Computed values

cubic Fe2VSc (Fm-3m) by r²SCAN → ΔE_f 0.05 eV atom⁻¹
tetragonal ZrSb2 (P4/nmm) by r2SCAN+rVV10 → volume 25.9 Å³/atom; vs lab value: ZrSb2 (Pnnm): volume 24.13 Å³/atom (diffraction)